First-principles data

With GGA-PBE, we obtain for tetragonal K2TaNbO6 in P4/mmm a lowest optical-branch frequency at the BZ center (negative for an imaginary mode) of -208.6 1/cm.
With r2SCAN+rVV10, we obtain for trigonal Zr2SSe2Te in P3m1 (remark: doubtful: the gap is so narrow that the bands may be crossed or inverted) a theoretical band-gap energy of 0.13 eV.
With revPBE, we obtain for δ-niobium nitride an electronic density of states near the Fermi level (within about 0.2 eV) of 0.455 states/eV per atom and a mean Fermi speed of 8.655 10⁵ m/s.
Calculations on rhombohedral SnSi4C5 in R3m with PW91 yield a theoretical band-gap energy of 1.08 eV.
Calculations on trigonal VTaMoC3 in P3m1 with GGA-PBEsol yield a V/N of 10.0 Å3/atom.
Calculations on triclinic Sb4SeTe5 in P1 with r2SCAN+D3(BJ) (remark: doubtful: the gap is so narrow that the bands may be inverted) yield an electron band mass of 0.19 m_0.
With CHGNet 0.3.0 (machine-learned potential), we obtain for alpha′-Ag3In (at 15 GPa) a V/N of 16.9 Å3/atom. When Ag3In (Pm-3m) at ambient pressure is measured, the volume is 17.79 Å³/atom (diffraction).
Calculations on zinc-blende SnSi (-4.5% biaxial strain in the (111) plane, other dimensions held) with GGA-PBEsol yield an E(ε) − E(0) of 59.23 meV/atom and a half-trace of the in-plane stress tensor (compression negative) of -8.606 GPa.
Calculations on quartz (silica) in P3121 (+2% biaxial strain in the (0001) plane) with PET-OMat-S+D3(BJ) (machine-learned potential) yield an E(ε) − E(0) of 2.909 meV/atom and a half-trace of the in-plane stress tensor (compression negative) of 1.814 GPa.
With PET-OMAD-S (machine-learned potential), we obtain for NaCl-type thallium bromide (+2.4% uniaxial strain along [001], other dimensions held) an E(ε) − E(0) of 2.777 meV/atom and a σ_uniaxial (tensile > 0) of 0.978 GPa.
Calculations on orthorhombic Sn2TaGeO8 in Pmm2 with rSCAN yield a theoretical band-gap energy of 0.00 eV.
Calculations on cubic CoCuAl in F-43m with PET-OMat-S (machine-learned potential) (remark: without LO-TO splitting) yield an ω_max(Γ) of 299 1/cm.
Calculations on a sheet of HfNbSeSTe2 (+1.2% uniaxial strain in its plane, at right angles to a shortest lattice vector) with GGA-PBEsol yield a workfunction of 4.76 eV.
With PET-OMat-S (machine-learned potential), we obtain for rock-salt SiC in Fm-3m (+3% biaxial strain in the (001) plane) a V/N of 8.7 Å3/atom. As measured, unstrained SiC (R3m) has a volume of 10.35 Å³/atom (diffraction).
With rVV10, we obtain for Sn3Ge2 in R-3m a cell parameter a of 3.374 angstrom, a c-axis lattice parameter of 39.40 angstrom, a crystallographic density D_x of 6.429 g/cm³ and an avg. NN distance r_NN of 3.170 angstrom.
With PET-OMat-S (machine-learned potential), we obtain for trigonal Sn2PbSeTe2 in P3m1 a lowest optical-branch frequency at the BZ center (negative for an imaginary mode) of 31.28 1/cm.
With PET-OMat-S (machine-learned potential), we obtain for alpha-gallium nitride (+1% uniaxial strain along [1-100]) a V/N of 11.8 Å3/atom. In experiments on unstrained GaN (P63mc), the volume is 11.52 Å³/atom (diffraction).
Calculations on trigonal HfSiC2 in P3m1 (-1.5% biaxial strain in the (11-20) plane, other dimensions held) with PBE+SOC (remark: doubtful) yield a directionally averaged hole effective mass (harmonic mean) of 0.806 m_0.
With GGA-PBEsol, we obtain for orthorhombic MnIr3 in Cmcm (+2% biaxial strain in the (001) plane, other dimensions held) a total magnetic moment per atom of 0.00 μ_B/atom.
With LAK, we obtain for Zr3TiN4 in P4/mmm (+1.5% biaxial strain in the (001) plane) an electronic density of states near the Fermi level (within about 0.2 eV) of 0.376 states/eV per atom.
Calculations on Co4GeSi in P-6m2 (at 2.5 GPa) with AM05 yield an electronic density of states near the Fermi level (within about 0.2 eV) of 0.975 states/eV per atom.
Calculations on trigonal Ge2SbAlTe5 in P3m1 (-2% biaxial strain in the (0001) plane) with DFT-LDA yield a V/N of 26.6 Å3/atom.
Calculations on α-cesium lead iodide with GW (G₀W₀@PBE) yield a theoretical band-gap energy of 2.06 eV.
Calculations on tetragonal LaMnZn2 in P4/mmm (-2% uniaxial strain along [100]) with DFT-LDA yield an electronic density of states near the Fermi level (within about 0.2 eV) of 0.756 states/eV per atom, a spin polarization around the Fermi energy of -14.87 % and a largest atomic spin magnetic moment of 3.587 μ_B.